Simulation summary

Cs3RbPb2Si2 (I-4c2) by DFT-r2SCAN -> cell volume per atom 42.7 A^3/atom
calcium pyroborate (P21/c, #14) by DFT-r2SCAN -> cell volume per atom 12.2 A^3/atom [experiment: volume 11.98 Å³/atom (diffraction)]
In14Ag3Rh12 (P-3m1, #164) by DFT-r2SCAN -> cell volume per atom 17.2 A^3/atom
Ta3C2N (P63/mmc) by DFT-r2SCAN -> cell volume per atom 11.0 A^3/atom